Simulation summary

crystal & space group & case & theory & remark & top optical phonon [cm-1] & observed \\
\hline
RbLi2H3 & #71 & - & PET-MAD-S 1.6 (machine-learned potential) & without LO-TO splitting & 994 & - \\
chalcopyrite AgAlSe$_{2}$ & - & under an applied pressure of 0.5 GPa & DFT (PBEsol) & without LO-TO splitting & 356 & - \\
YTaAs & I4/mmm & (001) biaxial strain, ε = +2.25% & r2SCAN meta-GGA & without LO-TO splitting & 207 & - \\
ZnAlAsS & R3m & - & DFT (PBEsol) & without LO-TO splitting & 407 & - \\
Cu2CdGeTe4 & I-42m & at 1.5 GPa & DFT (PBEsol) & without LO-TO splitting & 229 & - \\
V$_{2}$Mn & I4/mmm & -1.5% biaxial strain in (110), no Poisson relaxation & HSE06 hybrid DFT & without LO-TO splitting & 415 & - \\
CV$_{2}$ & P$\bar{3}$m1 & +2.4% [11$\bar{2}$0] uniaxial strain & GFN1-xTB (tight binding) & without LO-TO splitting & 432 & - \\
ScIn$_{2}$Al & I$\bar{4}$m2 & - & r2SCAN meta-GGA & without LO-TO splitting & 227 & - \\
Zn3MoO6 & R3 & - & DFT (PBEsol) & without LO-TO splitting & 784 & - \\
ordered Hg$_{0.5}$Zn$_{0.5}$S & Pna2$_{1}$ & (001) biaxial strain, ε = +1% & HSE06 hybrid DFT & without LO-TO splitting & 317 & - \\
2H-WSe$_{2}$ & - & - & HSE06+D3 & without LO-TO splitting & 323 & highest zone-centre phonon 310 cm⁻¹ (resonant Raman scattering) \\
Sc$_{2}$AsSe & P4/mmm & - & r2SCAN meta-GGA & without LO-TO splitting & 250 & - \\